Benchmark for K4Zr5O12 (P-3m1)

### Lattice constant a
| source | value | notes |
|---|---|---|
| r²SCAN | 5.829 Å | calculated |
| lab | 5.821 Å | diffraction |

### Volume
| source | value | notes |
|---|---|---|
| HSE06 | 14.58 Å³/atom | calculated |
| r²SCAN | 14.66 Å³/atom | calculated |
| r2SCAN+rVV10 | 14.54 Å³/atom | calculated |
| lab | 14.58 Å³/atom | diffraction |

### Lattice constant c
| source | value | notes |
|---|---|---|
| r²SCAN | 10.46 Å | calculated |
| lab | 10.437 Å | diffraction |